First-principles data

Calculations on BaSr3O4 (Pm-3m) (at 6 GPa) with N12-SX yield a calculated direct gap E_g,dir of 3.834 eV.

Calculations on VWGe₄ (C2/m) with optB88-vdW (remark: doubtful: it includes the strain energy of another functional's geometry) yield a heat of formation of 0.04 eV/atom.

Calculations on GaAlSTeSe (P1) with AK13 yield a hole effective mass (harmonic mean over directions) of 0.818 mₑ.

With PET-MAD-S 1.6 (machine-learned potential), we obtain for CuSiP₂ (I4̄2d) (constrained to the CuGeP₂ lattice) a min. optical phonon freq. at Γ (imag. as negative) of 118.9 1/cm.

With r²SCAN, we obtain for La₂Ga₃C (Imm2) a DOS within ~0.2 eV of E_F of 0.431 states/eV per atom.

Calculations on LaNbAl4 (F-43m) with PBEsol yield a calculated E_g of 0.00 eV.

Calculations on ZnCN₂ (I4̄m2) with PBEsol yield a single-crystal elastic constant C13 of 91.95 GPa, a single-crystal elastic constant C33 of 300.3 GPa, a single-crystal elastic constant C44 of 8.85 GPa, a Poisson's ratio from the Hill-averaged bulk and shear moduli of 0.398, a speed of sound (longitudinal, polycrystalline) of 5.837 km s⁻¹ and a v_t (polycrystal) of 2.401 km s⁻¹.

Calculations on rhombohedral Sb (R3̄m) with PBEsol+SOC yield a volume per atom of 29.9 A^3/atom. In experiments on it, the volume is 30.14 Å³/atom (diffraction).